First-principles data

When L12 Fe₃Ga (uniaxially strained by -0.75% along [111]) is calculated with DFT-PBEsol, the unit-cell edge length a is 3.593 angstrom, the mass density is 8.493 g/cm^3, the nearest-neighbor distance averaged over all atoms is 2.533 angstrom, the shortest Ga–X distance (X in the first shell) is 2.533 angstrom, the longest Ga–neighbour distance in the first coordination sphere is 2.549 angstrom and the average Poisson strain is 0.163 %. As measured, unstrained Fe3Ga (Pm-3m) has a = 3.679 Å (diffraction).